ordered Zr0.5Ti0.5Si [No. 11], ε_biax = -0.5% in the (100) plane; PET-OMat-S (machine-learned potential); average volume per atom: 16.3 Å^3/atom
c-boron nitride, pressurized to 4.5 GPa; GGA-PBE; orientationally averaged electronic relative permittivity ε_r,∞: 4.594 [measured: BN (F-43m) at ambient pressure: electronic permittivity = 4.5]
manganese(IV) oxide [No. 102], ε_biax = -2% in the (001) plane; GGA-PBE; unit cell dimension a: 4.350 angstrom; c: 2.916 angstrom; mass per unit volume: 5.234 g/cc; mean nearest-neighbour distance: 1.866 angstrom; d_min(Mn–first shell): 1.866 angstrom; first-shell Mn bond distance (max.): 1.901 angstrom [measured: unstrained MnO2 (pyrolusite, P42/mnm): density = 5.06 g/cm³ (single crystal)]
Al [Fm-3m], -2.4% biaxial strain in the (110) plane; r2SCAN meta-GGA; calculated E_g: 0.00 eV [measured: unstrained Al (Fm-3m): band gap = 0 eV (a metal, no gap)]
FePt2Ni9 intermetallic [No. 123], +2% axial strain in the [001] direction; GGA-PBE; strain averaged over the two transverse directions: -0.721 %
RuIrGeSi [P4mm], -0.5% biaxial strain in the (001) plane; GGA-PBEsol (remark: without LO-TO splitting); maximum zone-center phonon frequency (no LO-TO splitting): 398 cm^-1
TiW intermetallic [No. 221], +1% (001) biaxial strain, out-of-plane dimension fixed; PET-OMAD-S (machine-learned potential); total energy per atom referenced to zero strain: 3.528 meV atom⁻¹; average in-plane stress (tensile positive): 3.555 GPa
Ca2VN3 [C2/c], at 4 GPa; MACE-MPA-0 (machine-learned potential); average volume per atom: 13.6 Å^3/atom [measured: Ca2VN3 (C2/c) at ambient pressure: volume = 14.09 Å³/atom (293 K, diffraction)]
Sn2SbAuTe5 [No. 156]; SCAN (remark: doubtful: it includes the strain energy of another functional's geometry); E_f: -0.11 eV per atom
Sr2YNi3O7 [Pmm2]; PBE+U; net spin moment: 0.00 Bohr magnetons per atom
calcium trisulfide [No. 25]; LAK (remark: doubtful); density of states N(E) averaged over approximately E_F ± 0.2 eV: 0.151 states/eV per atom
Fe3NiSb3As5 [No. 6]; AM05; net spin moment: 0.08 Bohr magnetons per atom